NiCu4Al2 [#160], Pd_Cu (site 1 of 4), 25% Pd substitution | r2SCAN+rVV10 | density of states within about 0.4 eV of the Fermi level: 0.429 states/eV per atom
TlMnVCl6 (11-20) [#149], slab thickness = 9.5 Å | HSE06 | largest spin moment on one atom: 4.593 μB
IrCu3 [#194] | SevenNet-l3i5 (machine-learned potential) (remark: without LO-TO splitting) | top optical phonon: 230 cm-1
Pd3Cu2In (010) [#65], slab thickness = 18.5 Å | r2SCAN | density of states within about 0.2 eV of the Fermi level: 0.274 states/eV per atom
Nb3Si2 (100) [#127], slab thickness = 13.4 Å | r2SCAN | surface energy: 2.57 J/m2
Pd2GeO6, neutral O vacancy (next to 3 Pd) in a sheet, 27-atom cell | rMGGAC | calculated widest gap near the Fermi level: 1.105 eV | calculated gap between filled and empty levels: 1.105 eV
NaAcTe2 [#166] | PBEsol | volume: 35.6 Å³/atom
Ir5Rh4Co [P4/mmm] | HSE06 | calculated band gap: 0.00 eV
Cu6Zn5Ge (001) [#10], slab thickness = 19.1 Å | r2SCAN | density of states within about 0.2 eV of the Fermi level: 0.276 states/eV per atom
CsAg3Se2 [C2/m] | r2SCAN | energy of formation: -0.54 eV/atom
YPd2Ga, (100) slab, thickness of about 7 Å, with substitution of the outermost Ga by Al | HSE06 | work function: 4.25 eV
Ag2Cr3TaS8 [#10], V_Cr (q = 0) (site 1 of 2), periodic cell with 28 atoms | SOGGA (remark: not the ground state) | net spin moment of the cell: 12 μB | largest spin moment on one atom: 2.703 μB
InAl2As3 [#9] | PBEsol | lowest optical phonon at the zone centre (negative if imaginary): 51.90 cm⁻¹
strontium nickelate (10-10) [#186], slab thickness = 18.5 Å | SOGGA | calculated smallest direct gap: 1.348 eV
Ti4AlN3 MAX phase | LDA | calculated gap between filled and empty levels: 0.000 eV
ZrNiGe [Pnma] | r2SCAN | lattice constant a: 6.560 Å | lattice constant b: 3.878 Å | lattice constant c: 7.330 Å | density: 7.927 g/cm³ | mean distance to the nearest neighbour: 2.520 Å | shortest distance between two atoms: 2.405 Å; vs measured: a = 6.553, b = 3.883, c = 7.36 Å (quoted from experiment, on the paper's own axes)
Ge2Si3C5 [#1], Bi_Ge (next to 1 C), 1 in every 8 substituted | vdW-DF3-opt2 | density of states within about 0.4 eV of the Fermi level: 0.154 states/eV per atom
Zr2CuSi4 [Cmcm] | r2SCAN | lattice constant a: 3.690 Å | lattice constant b: 33.04 Å | lattice constant c: 3.675 Å | density: 5.312 g/cm³ | mean distance to the nearest neighbour: 2.549 Å | shortest distance between two atoms: 2.379 Å
MgCuSb [#36], Li_i (q = 0), periodic cell with 24 atoms | r2SCAN | density of states within about 0.4 eV of the Fermi level: 0.179 states/eV per atom
Hf2TiNi2 [Immm], (001) surface, 12.6 Å film | r2SCAN | work function: 3.18 eV
V5Al3 (100) [#119], slab thickness = 9.2 Å | WC (remark: doubtful: it includes the strain energy of another functional's geometry) | surface energy: 2.50 J/m2
Cd2SSe [R3m], neutral Cd vacancy (site 2 of 8), 48-atom cell, from the pure elements | r2SCAN | defect formation energy: 4.29 eV
BaRh3B2 [#191], Fe_Rh, 1 in every 18 substituted | MACE-MPA-0 (machine-learned potential) | substitution energy: 1.22 eV
δ′-dititanium nitride, Y_Ti, 1 in every 20 substituted | vdW-DF2 | density of states within about 0.4 eV of the Fermi level: 0.580 states/eV per atom
Ti4C2GeSn [#187], In_Sn, 1 in every 4 substituted | LDA | density of states within about 0.4 eV of the Fermi level: 0.432 states/eV per atom
BaAuSbSe3 [P21/m], (010) surface, 8.1 Å film | r2SCAN | mean distance to the nearest neighbour: 2.634 Å | distance between the film's outermost nuclei: 7.418 Å | shortest distance between two atoms: 2.425 Å
Ca3Cu4 [#148], N_i (q = 0), supercell of 28 atoms, under copper-rich conditions | PBEsol | defect formation energy: -0.66 eV
La2Rh2Zn, (001) film, about 12 Å thick (on the ordered crystal's own axes), with Pt for the outermost Rh | PBEsol | work function: 3.74 eV
Li3CeSb2 (10-10) [#164], slab thickness = 3.9 Å | PBEsol+SOC | surface energy: 0.97 J/m2
Y2NiGe3 [#191], Zn_Ni, 1 in every 4 substituted | SCAN+rVV10 (remark: doubtful: it includes the strain energy of another functional's geometry) | substitution energy: 1.14 eV
SnSi4C [#8], V_C (q = 0) (next to 4 Si), periodic cell with 36 atoms | TM | density of states within about 0.4 eV of the Fermi level: 0.202 states/eV per atom
LaNiCuSi2 (100) [#129], slab thickness = 4.1 Å | r2SCAN+rVV10 | work function: 2.89 eV